Calculated properties

Ga2SrP2 (space group R-3m, rhombohedral) was studied in DFT-PBE, where its net magnetic moment μ equals 0.00 Bohr magnetons per atom.

PdBe4O5 (space group P42/mmc, tetragonal) was studied in DFT-r2SCAN, where its density equals 4.69 g/cm^3, its energy relative to competing phases equals 63 meV per atom and its E_coh per atom equals 5.79 eV per atom.

Within DFT-r2SCAN, Rh3YC (space group Pm-3m, cubic) is found to have a density of 9.49 g/cm^3, an energy relative to competing phases of 13 meV per atom and a total DOS at the Fermi energy of 0.09 per eV per atom.

Within DFT-r2SCAN, RbSb2F7 (space group P21/m) is found to have a net magnetic moment μ of 0.00 Bohr magnetons per atom.

Within Boltzmann equation in PET-MAD, on a structure that the potential relaxed and DFT didn't, YSiTe3 (space group P-31m) (temperature: 300) is found to have an off-diagonal share of the lattice thermal conductivity at 300 K in an MLIP-based BTE calculation of 1 %, a fractional four-phonon scattering rate Γ_4/Γ_tot of heat-carrying phonons at 300 K from the Boltzmann transport equation (BTE) using an ML interatomic potential of 7 % and a MFP below which phonons contribute 50% of κ_lat at 300 K (ML potential, BTE) of 77.8 nm.

Within DFT-HSE06, KCO (space group I4/mmm, tetragonal) is found to have a calculated E_g^dir of 3.62 eV.

Ba2SbCl (space group R-3m, rhombohedral) was studied in DFT-r2SCAN, where its ΔE_f equals -1.91 eV per atom.

Within DFT-r2SCAN, alpha-tin selenide is found to have an electron density-of-states effective mass of 0.44 m_e, an electron effective mass in the lightest direction of 0.16 m_e, a heaviest principal electron mass of 0.23 m_e, a CB to CB+1 separation ΔE at the CBM k-point of 0.78 eV, a hole density-of-states effective mass of 0.58 m_e and a minimum eigenvalue of the hole effective-mass tensor of 0.20 m_e. When SnSe (Pnma) is measured, the hole mass is 0.15 m_e (orthorhombic, density-of-states).

Within an independent-particle absorption spectrum (r2SCAN, shifted to G0W0's gap), SnGaBaH (space group P-3m1, trigonal) is found to have a difference in optical absorption threshold between polarizations of 0.02 eV, a theoretical maximum solar cell efficiency for a film 500 nm thick of 16.7 %, a linear absorption coefficient at a wavelength of 1064 nm of 8.74 per μm, a double refraction for 1064 nm light of 0.886, a real part of the complex refractive index at 1064 nm of 4.35 and a calculated absorption onset relative to the band gap of 0.13 eV.

Ti2NiH4 (space group I4/mmm) was studied in DFT-PBE, where its net magnetic moment μ equals 0.00 Bohr magnetons per atom.

Within DFT-r2SCAN, GaNi2Mg (space group Fm-3m, cubic) is found to have a calculated band-gap energy of 0.00 eV.

Nd3Dy(BO3)4 (space group Pm) was studied in DFT-r2SCAN, where its ΔE_f equals -3.30 eV per atom.

Within r2SCAN+D3, NF6H (space group I-4m2, tetragonal) is found to have a net magnetic moment μ of 0.00 Bohr magnetons per atom.

vysotskite (palladium sulfide) was studied in DFT-r2SCAN, where its atomic volume equals 17.4 Å³ per atom. In the lab, it shows a volume of 17.07 Å³/atom (diffraction).

Within r2SCAN+rVV10, KNa4LiBi2 (space group R-3m) is found to have a density of 4.17 g/cm^3, an energy relative to competing phases of 62 meV per atom and an E_coh per atom of 2.00 eV per atom.

PtTi2ScN (space group I4/mcm, tetragonal) was studied in r2SCAN+rVV10, where its ΔE_f equals -1.46 eV per atom.

matlockite-type calcium hydride chloride was studied in DFT-r2SCAN, where its atomic volume equals 16.7 Å³ per atom. When it is measured, the volume is 16.96 Å³/atom (diffraction).

Within PBEsol with the coupling to phonons, Th3YC3O (space group Pm-3m, cubic) is found to have an electronic specific heat coefficient γ of 14.75 mJ/(mol K²).

Within DFT-r2SCAN, AlCo2B2 (space group Cmmm, orthorhombic) (NM calculation) is found to have a density of 6.26 g/cm^3, an E_coh per atom of 5.34 eV per atom and a total DOS at the Fermi energy of 0.642 per eV per atom.

Na3Sc(BO3)2 (space group P-3m1) was studied in DFT-HSE06, where its calculated E_g^dir equals 4.57 eV.

Within DFT-r2SCAN, Y2CBi (space group P63/mmc) is found to have a density of 7.26 g/cm^3, an energy relative to competing phases of 57 meV per atom, an E_coh per atom of 5.27 eV per atom and a total DOS at the Fermi energy of 0.27 per eV per atom.

HfLiRbTe3 (space group Cmcm, orthorhombic) was studied in DFT-r2SCAN, where its density equals 5.70 g/cm^3, its energy relative to competing phases equals 14 meV per atom and its E_coh per atom equals 3.73 eV per atom.

Within DFT-r2SCAN, alpha-cadmium sulfate (space group Pmn21, orthorhombic) is found to have a density of 4.71 g/cm^3, an energy relative to competing phases of -92 meV per atom and an E_coh per atom of 4.10 eV per atom. Experiment gives CdSO4 (Pmn21) a density of 4.7 g/cm³ (288 K).

Within DFT-r2SCAN, NiMoB2 (space group Amm2, orthorhombic) is found to have a ΔE_f of -0.32 eV per atom.

Within DFT-r2SCAN, Zn4CsP3 (space group P4/mmm, tetragonal) is found to have a net magnetic moment μ of 0.00 Bohr magnetons per atom.

ZrSc2Si2 (space group P4/mbm, tetragonal) was studied in DFT-r2SCAN, where its density equals 4.11 g/cm^3, its energy relative to competing phases equals 111 meV per atom, its E_coh per atom equals 5.37 eV per atom and its total DOS at the Fermi energy equals 0.73 per eV per atom.

Tl2In (space group I4/mmm) was studied in r2SCAN with the coupling to phonons, where its Sommerfeld constant γ from r2SCAN equals 6.23 mJ/(mol K²).

Within r2SCAN+rVV10, Ti5C3O2 (space group R-3m, rhombohedral) is found to have an atomic volume of 10.0 Å³ per atom.

SrBi3 (space group I4/mmm) (wavelength: 555, thickness: 10) was studied in DFT-r2SCAN, where its smallest principal value of ħω_p equals 4.81 eV, its middle principal plasma frequency normalised by the highest equals 1, its R(555 nm) equals 68 %, its plasmonic figure of merit −ε′/ε″ at 555 nm equals 0.70, its L* colour parameter equals 87 and its a* equals 1.

Tl3Cu3Ta2S8 (space group C2) was studied in DFT-r2SCAN, where its effective hole mass m_h* along the direction of largest mass equals 8.76 m_e and its vertical energy spacing from the valence band edge to the next band below equals 0.20 eV.

OsTcWSc (space group P4/nmm, tetragonal) was studied in phonons alone in r2SCAN, at 300 K, where its electron mean free path at 300 K equals 40.5 nm.

Within DFT-r2SCAN, magnesium nitride (space group R-3c, rhombohedral) is found to have a density of 2.80 g/cm^3, an energy relative to competing phases of 56 meV per atom and an E_coh per atom of 3.81 eV per atom. In the lab, Mg3N2 (Ia-3) shows a density of 2.7 g/cm³ and a cohesive energy of 442.96 kcal/mol (enthalpy of atomisation at 298.15 K).